Computed values

According to MACE-MPA-0 (machine-learned potential), ZnO (P42/mmc) has a volume of 12 Å³/atom. In experiments on ZnO (P63mc), the volume is 11.90 Å³/atom (293 K, diffraction).

At the MACE-MPA-0 (machine-learned potential) level, Li2TaNbO6 (C2) shows a volume of 13 Å³/atom.

At the DFT (PBE) level, rhombohedral FeCrO3 (#155) shows a formation energy of -1.6 eV/atom.

At the revPBE+D3 level, trigonal Sr2CaO3 (#164) (+2.4% biaxial strain parallel to (0001)) (remark: without LO-TO splitting) shows a highest zone-center phonon of 450 cm-1.

At the DFT (PBE) level, trigonal Mn3S2Te (#156) (lattice fixed to that of Cd3S2Te) shows a largest spin moment on one atom of 4.411 μB.

According to DFT (PBE), CuAu-ordered InGaSb2 (remark: doubtful) has an elastic Debye temperature of 206.6 K.

According to DFT-LDA, rhombohedral YInN2 (#166) (remark: without LO-TO splitting) has a highest zone-center phonon of 558 cm-1.

At the DFT (PBEsol) level, a free-standing 2D crystal of GaSbSe2Te (remark: doubtful) shows an electron affinity of 5.2 eV.

At the DFT (PBE) level, hexagonal CaMnN2 (#194) (+1.5% biaxial strain parallel to (11-20)) shows a largest spin moment on one atom of 2.868 μB, an energy relative to the unstrained cell of 5.275 meV/atom and a mean in-plane stress, positive in tension of 5.325 GPa.

At the DFT (PBE) level, orthorhombic MnCoPtNi5 (#47) (-0.5% biaxial strain parallel to (001)) shows a lattice constant a of 3.633 Å, a lattice constant b of 5.061 Å, a lattice constant c of 5.126 Å, a density of 10.62 g/cm³, a mean distance to the nearest neighbour of 2.521 Å and a shortest distance from Ni to its first shell of neighbours of 2.512 Å.

At the DFT (PBE) level, WVS3Se (P3m1) (remark: doubtful: it includes the strain energy of another functional's geometry) shows a formation energy of -0.8 eV/atom.

At the DFT (PBE) level, rhombohedral GeTe (+1.5% biaxial strain parallel to (0001)) shows a lowest optical phonon at the zone centre (negative if imaginary) of 74.67 cm⁻¹.

At the DFT-LDA level, tetragonal PbSnO2 (#99) (uniaxial [110] strain of +1%) shows an energy relative to the unstrained cell of 0.787 meV/atom and a uniaxial stress, positive in tension of 1.408 GPa.

According to PBE+D3(BJ), PtTe2 (P-3m1) has a lowest optical phonon at the zone centre (negative if imaginary) of 101.5 cm⁻¹.

According to DFT (PBEsol), a free-standing 2D crystal of HfZrSn2Se8 (biaxial strain ε∥ = +1.5%) (remark: doubtful) has a density of states within about 0.2 eV of the Fermi level of 0.192 states/eV per atom.

At the PBE+D3 level, tetragonal Cu2AlGaS4 (#82) (-3% biaxial strain parallel to (001), zero out-of-plane strain) shows an electron effective mass of 0.20 m_e.

At the PET-OMAD-S (machine-learned potential) level, wurtzite MgTe shows a shear modulus (Hill average) of 11.44 GPa, a Young's modulus (Hill average) of 31.06 GPa, an elastic constant C11 of 52.37 GPa, an elastic constant C12 of 30.93 GPa, an elastic constant C13 of 25.38 GPa and an elastic constant C33 of 59.15 GPa.

At the DFT-LDA level, tetragonal BaMnSb2 (#139) (+2.4% biaxial strain parallel to (100)) shows a magnetic moment of 0.0 μB/atom.

According to r2SCAN meta-GGA, trigonal Pb3Si3C4Ge2 (#156) has a density of states within about 0.4 eV of the Fermi level of 0.163 states/eV per atom.

According to revTPSS, tetragonal AgCo2Ni (#99) (lattice fixed to that of FeCo2Ni) has a density of states within about 0.2 eV of the Fermi level of 0.845 states/eV per atom, a mean Fermi velocity of 3.403 10⁵ m/s, a spin polarisation near the Fermi level of -64.86 % and a largest spin moment on one atom of 1.630 μB.

At the AM05 level, trigonal Pt2Cu3 (#164) (lattice fixed to that of Pt2Al3) shows a computed band gap of 0.0 eV.

According to RPBE, tetragonal GeSi2N4 (#122) has a formation energy of -0.5 eV/atom.

According to DFT (PBEsol), rhombohedral PbHgZn3S5 (#160) has a hole mass (harmonic mean over directions) of 0.601 m_e.

According to DFT (PBE), hexagonal Au2In (#194) has a volume of 20 Å³/atom.